When cubic perovskite TlMnCl3 (space group Pm-3m) is calculated with PBEsol, the volume is 24 Å³ per atom.
When HgZn4As3 (space group R-3m) is calculated with PBEsol, the volume is 20 Å³ per atom.
Measurements on unstrained ZrNi2Si2 (I4/mmm) find a volume of 13.61 Å³/atom (diffraction). When ZrNi2Si2 (space group I4/mmm) (-1% biaxial strain in the (100) plane) is calculated with r2SCAN, the volume is 13 Å³ per atom.
When AlGa (space group R-3m) (-1.5% biaxial strain in the (0001) plane) is calculated with AM05 (remark: doubtful: the k-mesh, or the interpolation on it, may be too coarse), the volume is 17 Å³ per atom.
We ran r2SCAN+SOC on Sr2Au2Bi (space group P4/mbm) and found that its volume is 29 Å³ per atom.
When unstrained In2O3 (R-3c) is measured, the volume is 12.61 Å³/atom (diffraction). When In2O3 (space group Cmc21) (-3% biaxial strain in the (001) plane) is calculated with HSE06, the volume is 19 Å³ per atom.
Experimentally, ZnS (8-layer polytype, P63mc) has a volume of 19.71 Å³/atom (diffraction). When ZnS (zinc sulfide) (space group P3m1) is calculated with r2SCAN, the volume is 20 Å³ per atom.
We ran SevenNet-l3i5 (machine-learned potential) on Gd3Pt2AuIn3 (space group P-62m) and found that its volume is 23 Å³ per atom.
We ran r2SCAN on MnTiSb2 (space group P-3m1) (spins parallel) (remark: doubtful) and found that its volume is 22 Å³ per atom.
When Al2GeSe (space group I-42d) (-0.8% biaxial strain in the (001) plane) is calculated with r2SCAN, the volume is 23 Å³ per atom.
When TiFe3 (space group Pm-3m) is calculated with PBEsol, the volume is 11 Å³ per atom.
When CsRbHgTe (space group P4/nmm) is calculated with HSE06, the volume is 44 Å³ per atom.
We ran LDA on NiCuZn2Se4 (space group I-42m) and found that its volume is 20 Å³ per atom.
When RhSnTe (space group P21/c) (-3% biaxial strain in the (010) plane) is calculated with r2SCAN, the volume is 22 Å³ per atom.
When CoPdNi (space group Imm2) is calculated with EAM (force field), the volume is 13 Å³ per atom.
When Na4Ba2SrCaBi4 (space group C2/m) is calculated with PBEsol, the volume is 33 Å³ per atom.
In the lab, UAs (Fm-3m) shows a volume of 23.96 Å³/atom (diffraction). We ran PBEsol on CsCl-type uranium arsenide and found that its volume is 20 Å³ per atom.
When ordered Ti2IrSi1.5Ge0.5 (space group Amm2) is calculated with N12, the volume is 14 Å³ per atom.
When C2H6N10S2 (space group P-1) is calculated with HSE06+D3(BJ), the volume is 11 Å³ per atom.
When Zr5Tl (space group Cmmm) (+1.6% biaxial strain in the (010) plane) is calculated with PBEsol, the volume is 22 Å³ per atom.
We ran SevenNet-0 (machine-learned potential) on CaYB2S6 (space group R-3) and found that its volume is 23 Å³ per atom.
When Ba3Au2Zn2P4 (space group P-3m1) (at 6 GPa) is calculated with PBEsol, the volume is 22 Å³ per atom.
Measurements on TiO2 (P42/mnm) find a volume of 10.41 Å³/atom (diffraction). When TiO2 (titanium dioxide) (space group P6222) (started as P6222) is calculated with Buckingham (force field), the volume is 21 Å³ per atom.
When Cu2CrSe4 (space group C2) is calculated with rev-vdW-DF2, the volume is 21 Å³ per atom.
When IrPdNi4Ge4Si2 (space group I4mm) (+0.8% biaxial strain in the (100) plane) is calculated with MACE-MPA-0 (machine-learned potential), the volume is 14 Å³ per atom.
We ran PET-OMat-S (machine-learned potential) on Y8C2BiAs3 (space group Amm2) and found that its volume is 24 Å³ per atom.
When CaTiAs2O8 (space group P-3) is calculated with optB86b-vdW, the volume is 13 Å³ per atom.
When Ag5Au2 (space group I4/mmm) (+1% biaxial strain in the (100) plane) is calculated with EAM (force field), the volume is 17 Å³ per atom.
We ran PET-MAD-S 1.6 (machine-learned potential) on ordered In0.75Al0.25P0.5As0.5 (space group P3m1) and found that its volume is 26 Å³ per atom.
When SrBi2O4 (space group C2/m) (at 2 GPa) is calculated with PET-OMAD-S+D3(BJ) (machine-learned potential), the volume is 16 Å³ per atom.
When Kr (krypton) (space group Im-3m) is calculated with MACE-MPA-0+D3(BJ) (machine-learned potential), the volume is 46 Å³ per atom.
We ran PBEsol on Co4Ni (space group Immm) (+2% biaxial strain in the (100) plane) and found that its volume is 11 Å³ per atom.